{"formula": "orthorhombic BAlNSb", "sg": "Pmc2₁", "xc": "r2SCAN+D3(BJ)", "D(E) averaged from about 0.2 eV below to about 0.2 eV above EF [states/eV per atom]": 0.099}
{"formula": "gamma-Si3N4", "sg": "Fd-3m", "measured": "band gap 4.85 eV (powder, soft X-ray emission and absorption)", "xc": "revPBE+D3(BJ)", "theoretical band-gap energy [eV]": 3.53}
{"formula": "trigonal strontium calcium fluoride (SrCa₂F₆)", "sg": "P-3m1", "xc": "PET-MAD-S 1.6 (machine-learned potential)", "remark": "without LO-TO splitting", "highest phonon wavenumber at q = 0 (without LO–TO splitting) [1/cm]": 386}
{"formula": "In₂TeSe", "case": "2D sheet, +1% biaxial strain in its plane", "xc": "rSCAN", "remark": "doubtful", "IP [eV]": 5.77}
{"formula": "tetragonal cadmium magnesium zinc telluride (CdMg₂ZnTe₄)", "sg": "P-42m", "case": "-1% uniaxial strain along [100]", "xc": "GGA-PBEsol", "atomic volume [Å³/atom]": 32.1}
{"formula": "monoclinic manganese platinum cobalt boride (MnPt₂CoB₂)", "sg": "Cm", "xc": "GGA-PBEsol", "avg. NN distance at the Pt site (15 neighbors) [Å]": 2.645}
{"formula": "hexagonal Mn₂SeTe", "sg": "P-6m2", "case": "+1% biaxial strain in the (11-20) plane", "xc": "GGA-PBE", "largest atomic spin magnetic moment [μ_B]": 3.907, "strain energy [meV per atom]": 0.902, "average in-plane stress (σxx + σyy)/2 (tensile > 0) [GPa]": 0.945}
{"formula": "trigonal silver gold chloride (Ag₂AuCl₃)", "sg": "P-3m1", "xc": "GGA-PBE", "remark": "doubtful: it includes the strain energy of another functional's geometry", "formation energy from the elements [eV per atom]": -0.21}